First-principles data

PBEsol gives PtNiSi(100) surface in No. 119 (9.7 Å film) a surface energy σ of 1.7 J m⁻².
PBEsol gives tetragonal LaVO4 in I41/amd a calculated largest energy gap near the Fermi level of 3.032 eV and a calculated energy gap between occupied and unoccupied states of 3.032 eV. In the lab, LaVO4 (monoclinic monazite, P21/c) shows a band gap of 3.5 eV (powder).
RPBE predicts that a neutral Ge-on-Si antisite (Ge(Si)) in Ge2SiN4 in No. 9 (28-atom cell, from the pure elements) (remark: doubtful: it includes the strain energy of another functional's geometry) has a defect formation enthalpy ΔHf of 2.3 eV.
r²SCAN+rVV10 gives a Sn substitutional on Si (Sn(Si)) in MnP-type PtSi (6.25% Sn) a density of states N(E) averaged over approximately EF ± 0.4 eV of 0.231 states/eV per atom.
HSEsol predicts that a vanadium substitutional on Zr (site 1 of 2) in a sheet of Zr2N2ClBr (1 in 8) (remark: doubtful) has an ionization energy of 6.8 eV.
PBEsol predicts that the (11-20) surface of CaTlScN2 in R3m (3.4 Å film) has an ionization energy of 3.1 eV.
r²SCAN+D3(BJ) gives ordered Mg2Si0.5Ge0.5(11-20) surface in No. 166 (11.2 Å film) an electron affinity χ of 3.5 eV.
r2SCAN predicts that IrPt2PdSi4 in Pm (under +2% of biaxial strain in the (001) plane (on the ordered crystal's own axes)) has a density of states N(E) averaged over approximately EF ± 0.4 eV of 0.222 states/eV per atom.